## trigonal tin lead silicide Sn2PbSi (P3m1, no. 156), at 4.5 GPa
LDA results
density of states within about 0.2 eV of the Fermi level: 0.172 states/eV per atom

## trigonal ZrSn2Se4Te2 (P3m1, no. 156), -0.75% biaxial strain parallel to (0001)
LDA results
density of states within about 0.2 eV of the Fermi level: 0.203 states/eV per atom
energy relative to the unstrained cell: 1.006 meV/atom
mean in-plane stress, positive in tension: -0.832 GPa

## MnP-type palladium monosilicide (Pnma, no. 62), ε_[001] = -2.4%, uniaxial
LDA results
density of states within about 0.2 eV of the Fermi level: 0.274 states/eV per atom

## tetragonal iron monophosphide (I41md, no. 109)
PBEsol results
density of states within about 0.2 eV of the Fermi level: 0.509 states/eV per atom
mean Fermi velocity: 3.239 10⁵ m/s
spin polarisation near the Fermi level: 12.33 %
largest spin moment on one atom: 1.127 μB
lab value: FeP (orthorhombic MnP-type, Pnma): ordered moment = 0.4 μB (for Fe, neutron powder diffraction)

## rhombohedral intermetallic LaNiCu2 (R-3m, no. 166)
LDA results
density of states within about 0.2 eV of the Fermi level: 0.868 states/eV per atom
mean Fermi velocity: 2.862 10⁵ m/s

## RhPdZnGa (P4mm)
PBEsol results
density of states within about 0.2 eV of the Fermi level: 0.326 states/eV per atom
mean Fermi velocity: 5.842 10⁵ m/s
shear modulus (Hill average): 53.07 GPa
Young's modulus (Hill average): 145.5 GPa
elastic constant C11: 216.7 GPa
elastic constant C12: 181.4 GPa

## TaRu2Cu (Fm-3m), on the lattice of TaRu2Al
HSE06 results
density of states within about 0.2 eV of the Fermi level: 1.055 states/eV per atom
mean Fermi velocity: 3.244 10⁵ m/s

## tetragonal intermetallic TaMo4 (I4/m, no. 87), +2.4% biaxial strain parallel to (001)
LDA results
density of states within about 0.2 eV of the Fermi level: 0.526 states/eV per atom

## TiNb5 (C2/m)
r2SCAN results
density of states within about 0.2 eV of the Fermi level: 1.456 states/eV per atom

## rhombohedral Ga5PSb4 (R3m, no. 160)
LDA results
density of states within about 0.2 eV of the Fermi level: 0.042 states/eV per atom

## orthorhombic intermetallic V4NiPd (Cmmm, no. 65), -3% biaxial strain parallel to (001)
LDA results
density of states within about 0.2 eV of the Fermi level: 1.031 states/eV per atom

## cubic intermetallic PdGaSn (F-43m, no. 216), using the PdAlSn cell parameters
HSE03 results
density of states within about 0.2 eV of the Fermi level: 0.287 states/eV per atom
mean Fermi velocity: 11.91 10⁵ m/s

## cubic intermetallic Sr2Ir (Fm-3m, no. 225)
TM results
remark: doubtful: the average over energy may be far from the value at the Fermi level itself, and can even change the other way
density of states within about 0.2 eV of the Fermi level: 0.912 states/eV per atom

## rhombohedral yttrium indium sulfide Y2In2S (R-3m, no. 166), +2% biaxial strain parallel to (0001)
r2SCAN+D3(BJ) results
density of states within about 0.2 eV of the Fermi level: 0.591 states/eV per atom
energy relative to the unstrained cell: 5.585 meV/atom
mean in-plane stress, positive in tension: 1.644 GPa

## Heusler TaRu2Al
r2SCAN results
density of states within about 0.2 eV of the Fermi level: 0.015 states/eV per atom

## tetragonal intermetallic HfRh2Pt (P4/mmm, no. 123)
PBEsol+SOC results
density of states within about 0.2 eV of the Fermi level: 0.642 states/eV per atom

## cubic intermetallic YLaInSn (F-43m, no. 216)
HSE06 results
density of states within about 0.2 eV of the Fermi level: 0.645 states/eV per atom
mean Fermi velocity: 5.185 10⁵ m/s

## orthorhombic vanadium germanide V5Ge (Cmmm, no. 65), using the V5Sn cell parameters
PBEsol results
density of states within about 0.2 eV of the Fermi level: 0.987 states/eV per atom

## tetragonal CaPtSiGe2 (I4mm, no. 107)
LDA results
density of states within about 0.2 eV of the Fermi level: 0.327 states/eV per atom

## orthorhombic intermetallic Hf3TaNi2 (Fmm2, no. 42)
HSEsol results
density of states within about 0.2 eV of the Fermi level: 0.582 states/eV per atom

## 1T-tantalum disulfide
r2SCAN results
density of states within about 0.2 eV of the Fermi level: 0.508 states/eV per atom
mean Fermi velocity: 5.271 10⁵ m/s

## rhombohedral indium telluride In3Te4 (R-3m, no. 166), +1% biaxial strain parallel to (0001)
rVV10 results
density of states within about 0.2 eV of the Fermi level: 0.292 states/eV per atom
energy relative to the unstrained cell: 1.155 meV/atom
mean in-plane stress, positive in tension: 0.573 GPa

## orthorhombic scandium monogermanide (Cmcm, no. 63)
WC results
density of states within about 0.2 eV of the Fermi level: 0.518 states/eV per atom
mean Fermi velocity: 4.378 10⁵ m/s

## cubic intermetallic TiRh2Al (Fm-3m, no. 225)
PBEsol results
density of states within about 0.2 eV of the Fermi level: 0.834 states/eV per atom
mean Fermi velocity: 2.612 10⁵ m/s

## tetragonal intermetallic Ti2Ru3RhAl2 (P4/mmm, no. 123)
HSE06 results
density of states within about 0.2 eV of the Fermi level: 0.240 states/eV per atom

## cubic intermetallic SrPt4In (F-43m, no. 216)
HSE06 results
density of states within about 0.2 eV of the Fermi level: 0.287 states/eV per atom

## CaAl2Cu4 (I4/mmm)
PBEsol results
density of states within about 0.2 eV of the Fermi level: 0.332 states/eV per atom
shear modulus (Hill average): 49.29 GPa
Young's modulus (Hill average): 127.5 GPa
elastic constant C11: 181.6 GPa
elastic constant C12: 88.08 GPa
elastic constant C13: 44.31 GPa

## Hf4Al (I4/m)
r2SCAN results
density of states within about 0.2 eV of the Fermi level: 1.106 states/eV per atom
Drude plasma energy (mean over directions): 3.371 eV
Drude plasma energy (in the basal plane): 3.460 eV
Drude plasma energy (along c): 3.185 eV
resistivity times mean free path, ρλ (mean over directions): 12.49 10⁻¹⁶ Ω m²
resistivity times mean free path, ρλ (in the basal plane): 11.97 10⁻¹⁶ Ω m²

## monoclinic intermetallic GaAl3 (C2/m, no. 12)
LDA results
density of states within about 0.2 eV of the Fermi level: 0.397 states/eV per atom
mean Fermi velocity: 12.44 10⁵ m/s

## tetragonal Ge3Si2C (I-4m2, no. 119), at 5 GPa
LDA results
density of states within about 0.2 eV of the Fermi level: 0.052 states/eV per atom

## cubic nickel tin nitride Ni3SnN (Pm-3m, no. 221), +3% biaxial (111) strain at constant perpendicular cell length
HSE06 results
density of states within about 0.2 eV of the Fermi level: 0.435 states/eV per atom
energy relative to the unstrained cell: 23.86 meV/atom
mean in-plane stress, positive in tension: 10.35 GPa

## Sc2SbSe (P4/mmm), on the lattice of Sc2AsSe
PBEsol results
density of states within about 0.2 eV of the Fermi level: 0.384 states/eV per atom
mean Fermi velocity: 6.242 10⁵ m/s